Simulation summary

1. As2CrMn (space group Pmn21), -0.5% isotropic strain within the (100) plane: DFT-PBEsol V/N 13.7 Å^3/atom
2. CaFeCoC2 (space group I-4m2): DFT-PBEsol DOS near E_F (about ±0.2 eV) 0.416 states/eV per atom, G_H 84.37 GPa, polycrystalline Young's modulus (Hill) 211.2 GPa, elastic tensor component C11 357.0 GPa, elastic tensor component C12 116.6 GPa, elastic tensor component C13 57.64 GPa
3. Ga3PtY4 (space group Imm2): PET-MAD-S 1.6 (machine-learned potential) bulk modulus B 70 GPa
4. NiPt2Sc (space group I4/mmm): DFT-PBEsol density 13.97 g/cc, mean NN distance 2.739 angstrom, cell length a 3.913 angstrom, lattice constant c 7.665 angstrom, average Sc-site bond length (12 nearest neighbors) 2.748 angstrom
5. Ta2NbVC3 (space group Cm): DFT (r2SCAN) DOS near E_F (about ±0.2 eV) 0.428 states/eV per atom
6. AuBa2O6Y (space group Fm-3m): DFT (r2SCAN) V/N 14.8 Å^3/atom
7. FeH3Na (space group P63/mmc), ↑↓↑↓ spin order: DFT-PBEsol mean NN distance 1.854 angstrom
8. FeNi3Si2 (space group P-6m2): MACE-MPA-0 (machine-learned potential) (remark: without LO-TO splitting) highest optical phonon frequency at Γ 357 cm-1
9. Se2Zr (space group R-3m): HSE06+D3(BJ) calculated smallest valence-to-conduction band gap at the same k-point 1.878 eV; vs lab value: Se2Zr (P-3m1): smallest direct gap 1.61 eV
10. CoNi6PdPt6 (space group Cm): EAM (force field) (remark: without LO-TO splitting) highest optical phonon frequency at Γ 285 cm-1
11. Co2Rh2Ru3 (space group C2/m): MACE-MPA-0 (machine-learned potential) formation energy per atom 0.12 eV per atom
12. A15 Cr3Rh (space group Pm-3n), +1% isotropic strain within the (001) plane: DFT-PBEsol V/N 12.1 Å^3/atom
13. AgCl3K (space group C2/c): PET-OMat-S (machine-learned potential) (remark: doubtful: it relaxed to a cell whose proportions differ from the given one's by over 8%) V/N 31.1 Å^3/atom
14. CoCuS2Y4 (space group Amm2), +3% isotropic strain within the (001) plane: SevenNet-0 (machine-learned potential) elastic strain energy 15.22 meV per atom, half-trace of the in-plane stress tensor (compression negative) 3.772 GPa
15. MnSe (space group P-3m1), +2% biaxial strain parallel to (0001), zero out-of-plane strain: LDA+U maximum local spin moment 4.352 μB
16. AgCuIn (space group I4/mmm): DFT (r2SCAN) formation energy per atom 0.07 eV per atom
17. TiCr5Ga2 (space group P-4m2), +3% uniaxial strain along [100]: LAK DOS near E_F (about ±0.2 eV) 0.619 states/eV per atom
18. LiRhTaTl (space group F-43m): DFT (LDA) conduction-band effective mass 3.92 mₑ
19. stannite Cu2SiTe4Zn (space group I-42m): SevenNet-l3i5 (machine-learned potential) V/N 27.2 Å^3/atom
20. Li14N6O3P2 (space group P-3), -1.2% isotropic strain within the (0001) plane: DFT-PBEsol (remark: doubtful) conduction-band effective mass 0.67 mₑ
21. Ga2Ir3Zr (space group P4/mmm), at p = 5 GPa: DFT (r2SCAN) bulk modulus B 258 GPa
22. Be2CuGaTe4 (space group I-42m): SevenNet-l3i5 (machine-learned potential) softest optical mode frequency at q = 0 (negative if unstable) 65.05 cm-1
23. Cs2NiO6Te (space group P-3m1): r2SCAN-L (remark: doubtful) harmonic mean of the directional hole effective masses 5.413 mₑ
24. LaAu6Si2 (space group P4/mmm), -1.6% biaxial strain in the (001) plane: CHGNet 0.3.0 (machine-learned potential) elastic strain energy 0.898 meV per atom, half-trace of the in-plane stress tensor (compression negative) -0.520 GPa